Calculations on WSSe (P-3m1) with LDA+SOC yield a calculated band gap of 0.60 eV. As measured, WSSe (P3m1) has an optical gap of 1.84 eV (film, 1 layer, photoluminescence band centre).
With HSE06@PBE, we obtain for low cristobalite (SiO2) a calculated band gap of 7.43 eV. Experiment gives SiO2 (amorphous, fused silica) a band gap of 9.0 eV (298 K).
With hybrid DFT (HSE06), we obtain for trigonal Hf1 Se1 Te1 (P3m1, trigonal) a calculated band gap of 0.00 eV.
With DFT (PBEsol), we obtain for the (11-20) AlB2-type ScB2 surface (7.8 Å thick) a calculated band gap of 0.00 eV. Measurements on bulk ScB2 (P6/mmm) find a band gap of 0 eV (a metal, no gap).
With DFT (PBE), we obtain for orthorhombic O5 Ta2 (Pmmn, orthorhombic) a calculated band gap of 2.30 eV. When O5 Ta2 (phase not stated) is measured, the band gap is 3.9 eV.
With r²SCAN+SOC, we obtain for the (11-20) surface of ZnSiSb2 (R3m) (4.3 Å film) a calculated band gap of 0.82 eV.
With PW91, we obtain for Ge3Sn2Si3 (Cm) a calculated band gap of 0.00 eV.
With HSE06@PBE, we obtain for the (110) tetragonal SiS2 surface (I-42d, tetragonal) (8.0 Å thick) a calculated band gap of 3.46 eV.